Computed values

Calculations on monoclinic MgSiO$_3$ (magnesium metasilicate) [C2/m, #12] with HSE06@PBE yield a theoretical minimum direct band gap of 6.586 eV. In experiments on MgSiO3 (enstatite, Pbca), the band gap is 8.8 eV (300 K, normal-incidence specular reflectance).
With PET-MAD-S 1.6 (machine-learned potential), we obtain for monoclinic Hg$_2$ZnS$_2$Se [Cm, #8] a lowest zone-center optical phonon frequency (negative if imaginary) of 23.17 cm^-1.
Calculations on orthorhombic Pb$_2$HfSnO$_6$ [Pmm2, #25] (+3.6% biaxial strain in the (001) plane) with PBEsol yield an atomic volume of 14.6 Å^3/atom.
With PBE, we obtain for orthorhombic Sn$_2$GeSi [Pmm2, #25] (-2.25% uniaxial strain along [100], other dimensions held) an avg. NN distance r$_{NN}$ of 2.564 Å, a shortest center-to-vertex distance in the Si coordination polyhedron of 2.487 Å and a distance from silicon to the furthest atom in its first coordination sphere of 2.621 Å.
With r2SCAN, we obtain for orthorhombic silver selenide (+1.5% biaxial strain in the (001) plane) a lattice parameter a of 4.516 Å, a unit cell dimension b of 7.174 Å, a c-axis lattice parameter of 7.482 Å, a theoretical density of 8.075 g/cm^3, an avg. NN distance r$_{NN}$ of 2.663 Å and a shortest center-to-vertex distance in the Ag coordination polyhedron of 2.657 Å. Experimentally, Ag2Se (P212121) has a = 4.35, b = 7.075, c = 7.769 Å (powder X-ray diffraction, on the paper's own axes). Experimentally, unstrained Ag2Se (P212121) has a density of 8.216 g/cm³ (288 K).
With PBEsol, we obtain for trigonal HgMnS$_2$ [P3m1, #156] (on the lattice of CdMnS2) a net magnetic moment μ of 1.25 μB/atom.
With PET-OMat-S (machine-learned potential), we obtain for FeNiP [Pm] (-2% biaxial strain in the (010) plane) an atomic volume of 10.8 Å^3/atom.
Calculations on trigonal TiTaN$_2$ [P3m1, #156] with SevenNet-l3i5 (machine-learned potential) yield a bulk modulus B of 218 GPa.
Calculations on alpha-vanadium pentoxide [Pmmn, #59] (at 5 GPa) with PBE+U yield an enthalpy difference with respect to the I4/mmm structure of -256.8 meV per atom.
Calculations on tetragonal BaSrTi$_2$O$_6$ (BST50) [P4/mmm, #123] (P4/mmm order with 33% unlike pairs) with PBE (remark: doubtful: the cells may differ in a second way, such as a distortion that only some of them made, so their differences needn't come from the stated change) yield a relative energy E$_{rel}$ (reference: I4mm ordering) of -1.581 meV per atom.
With PET-OMat-S (machine-learned potential), we obtain for cubic TiCoBi [F$\bar{4}$3m, #216] (on the lattice of ZrCoBi) a lowest zone-center optical phonon frequency (negative if imaginary) of 168.3 cm^-1.
Calculations on a two-dimensional (2D) nanosheet of HgZnI$_4$ with HSE06 yield a theoretical minimum direct band gap of 2.952 eV.
Calculations on orthorhombic TaNbC$_2$ [Pmmn, #59] with r2SCAN yield an atomic volume of 11.2 Å^3/atom.
With PET-MAD-S 1.6 (machine-learned potential), we obtain for rhombohedral In$_2$Ga$_2$N$_3$F$_3$ [R3, #146] a bulk modulus B of 94 GPa.
With rigid-ion Morse (force field), we obtain for monoclinic ZrTiO$_4$ (zirconium titanate) [Cm, #8] (+1.6% uniaxial strain along [010], other dimensions held) a strain energy per atom of 3.535 meV per atom and a uniaxial normal stress (compression negative) of 5.077 GPa.
With CHGNet 0.3.0 (machine-learned potential), we obtain for tetragonal Y$_2$Mn$_2$O$_3$S$_3$ [P$\bar{4}$m2, #115] an atomic volume of 17.3 Å^3/atom.
With RPBE, we obtain for monoclinic TiVO$_4$ [P2, #3] a theoretical energy band gap of 0.00 eV.
Calculations on CoAuSi2 [Pmn21] with PBE yield a heat of formation of -0.13 eV per atom.
With LDA, we obtain for zinc blende ZnO a heat of formation of -1.64 eV per atom. Measurements on ZnO (zincite, P63mc) find a formation enthalpy of -348 kJ/mol (298 K).
Calculations on AuTe2I [Pmma] (-1.6% uniaxial strain along [010]) with r2SCAN yield a strain energy per atom of 1.925 meV per atom and a uniaxial normal stress (compression negative) of -1.236 GPa.
Calculations on rhombohedral MgZn$_5$O$_6$ [R3, #146] with MACE-MPA-0 (machine-learned potential) yield a G$_{VRH}$ of 40.76 GPa, a VRH Young's modulus of 110.6 GPa, a c$_{11}$ of 188.7 GPa, a c$_{12}$ of 109.0 GPa, a c$_{13}$ of 92.27 GPa and a c$_{33}$ of 194.7 GPa.
Calculations on monoclinic Al$_3$B$_5$Sb$_8$ [Pm, #6] with LDA yield a density of states N(E) averaged over approximately E$_F$ ± 0.4 eV of 0.242 states/eV per atom.
With LDA, we obtain for trigonal Sc$_2$Ge$_2$S$_5$ [P$\bar{3}$m1, #164] a directionally averaged hole effective mass (harmonic mean) of 0.467 mₑ.
Calculations on tetragonal Ga$_4$PAs$_2$Sb [I$\bar{4}$2m, #121] with PET-OMAD-S (machine-learned potential) yield a heat of formation of -0.27 eV per atom.
Calculations on cubic BeNi [Pm$\bar{3}$m, #221] (-0.8% biaxial strain in the (001) plane) with PET-MAD-S 1.6 (machine-learned potential) yield a strain energy per atom of 0.934 meV per atom and an average in-plane normal stress (+ tensile, − compressive) of -2.243 GPa.
Calculations on Rb6AuCuO2 [P-6m2] (+1.2% biaxial strain in the (0001) plane) with PBEsol yield an atomic volume of 34.1 Å^3/atom.
With rSCAN, we obtain for monoclinic SnZnO$_2$ [P2$_1$/m, #11] a m$_e$* of 0.47 mₑ.
With PBE, we obtain for rhombohedral AlSc$_3$O$_6$ [R3, #146] (+1.5% uniaxial strain along [0001]) (remark: doubtful) a m$_e$* of 2.61 mₑ.
Calculations on orthorhombic TiTaC$_2$ [Pmmn, #59] (+1.6% uniaxial strain along [100]) with PBEsol yield a lowest zone-center optical phonon frequency (negative if imaginary) of 129.2 cm^-1.
With LDA, we obtain for rhombohedral Li$_4$Cr$_3$NiO$_8$ [R$\bar{3}$m, #166] (remark: not the ground state) a highest spin moment of any atom of 2.516 μB.
With PBE, we obtain for SnHfO4 [Cmmm] (on the lattice of SnGeO4) a theoretical energy band gap of 3.15 eV.
With PBEsol, we obtain for monoclinic InGa$_3$N$_3$As [Cm, #8] an atomic volume of 14.9 Å^3/atom.